Calculations on wurtzite InAs [P63mc] with SevenNet-0 (machine-learned potential) (remark: without LO-TO splitting) yield a highest optical phonon frequency at Γ of 189 cm⁻¹. As measured, InAs (P63mc) has a highest zone-centre phonon of 217.2 cm⁻¹ (nanostructure, 78 K, Raman scattering).

With DFT-PBEsol, we obtain for a two-dimensional structure of platinum(IV) selenide (PtSe2) (+1% uniaxial strain in its plane, at right angles to a shortest lattice vector, other dimensions held) (remark: without LO-TO splitting) a highest optical phonon frequency at Γ of 230 cm⁻¹.

With AM05, we obtain for NiIn2 [Fm-3m, cubic] (remark: without LO-TO splitting) a highest optical phonon frequency at Γ of 177 cm⁻¹.

With WC, we obtain for normal spinel magnesium orthostannate (remark: without LO-TO splitting) a highest optical phonon frequency at Γ of 685 cm⁻¹.

Calculations on tetragonal lanthanum oxide fluoride (-1.2% uniaxial strain along [110]) with DFT-PBEsol (remark: without LO-TO splitting) yield a highest optical phonon frequency at Γ of 491 cm⁻¹.

With r2SCAN+D3(BJ), we obtain for magnesium tin nitride (MgSnN2) [P3m1, trigonal] (-3% biaxial strain in the (0001) plane) (remark: without LO-TO splitting) a highest optical phonon frequency at Γ of 701 cm⁻¹.

Calculations on CsRbClI [P4mm, tetragonal] with DFT-PBEsol (remark: without LO-TO splitting) yield a highest optical phonon frequency at Γ of 93 cm⁻¹.

With DFT-PBEsol, we obtain for K2MnCoF6 [P4/mmm, tetragonal] (remark: not the ground state; without LO-TO splitting) a highest optical phonon frequency at Γ of 434 cm⁻¹.

With PET-OMat-S (machine-learned potential), we obtain for a sheet of Zn2NBr (+2% biaxial strain in its plane) (remark: without LO-TO splitting) a highest optical phonon frequency at Γ of 583 cm⁻¹.

Calculations on SiGe [Pmma, orthorhombic] (-3% biaxial strain in the (010) plane) with AM05 (remark: without LO-TO splitting) yield a highest optical phonon frequency at Γ of 511 cm⁻¹. As measured, Si0.5Ge0.5 (diamond-type random alloy, Fd-3m) has a highest zone-centre phonon of 490 cm⁻¹ (film, 300 K, Raman scattering).

With PET-OMat-S (machine-learned potential), we obtain for Ti4ZnPbC2 [P-6m2] (remark: without LO-TO splitting) a highest optical phonon frequency at Γ of 621 cm⁻¹.

Calculations on wurtzite copper(I) hydride with DFT-PBEsol (remark: without LO-TO splitting) yield a highest optical phonon frequency at Γ of 1195 cm⁻¹.

With DFT-PBEsol, we obtain for WSiC2 [I-42d, tetragonal] (remark: without LO-TO splitting) a highest optical phonon frequency at Γ of 710 cm⁻¹.

Calculations on PtPdNi2Ge4 [Pm, monoclinic] with MACE-MPA-0 (machine-learned potential) (remark: without LO-TO splitting) yield a highest optical phonon frequency at Γ of 244 cm⁻¹.

With DFT-r2SCAN, we obtain for MgZnO2 [Cmmm, orthorhombic] (-1.6% biaxial strain in the (001) plane) (remark: without LO-TO splitting) a highest optical phonon frequency at Γ of 613 cm⁻¹.

Calculations on tin antimonide (SnSb) [P4/mmm, tetragonal] (-0.75% uniaxial strain along [110]) with DFT-PBE (remark: without LO-TO splitting) yield a highest optical phonon frequency at Γ of 104 cm⁻¹.